First-principles data

At the HSE06 level, AgAuMgLa (R3m, No. 160) shows a volume of 24 Å³/atom.
According to WC, CaAg2Ge2 (I4/mmm) has a volume of 20 Å³/atom. Measurements on it find a volume of 20.49 Å³/atom (diffraction).
According to PBEsol, SiGe3O8 (P1, No. 1) has a volume of 17 Å³/atom.
At the LDA level, ZnCdGe2Sb4 (I-4, No. 82) shows a volume of 29 Å³/atom.
At the PET-OMat-S (machine-learned potential) level, MoTaCN (P31m) shows a volume of 11 Å³/atom.
According to HSE06, Ru2Ga3 (I4/mmm) has a volume of 14 Å³/atom.
According to HSE06, La6As2SbBiP2 (C2/m, No. 12) has a volume of 31 Å³/atom.
At the PBEsol level, TeSe3O12 (P2, No. 3) shows a volume of 11 Å³/atom.
At the LDA level, SiSn (P-6m2, No. 187) shows a volume of 26 Å³/atom.
According to PBEsol, MnFe2Al3 (P4/mmm) (at 12 GPa) has a volume of 11 Å³/atom.
According to r2SCAN, ZrPtNiZn (Imm2) has a volume of 15 Å³/atom.
According to r2SCAN, HgZn3Se2Te2 (R3m) (-1% uniaxial strain along [1-100]) has a volume of 27 Å³/atom.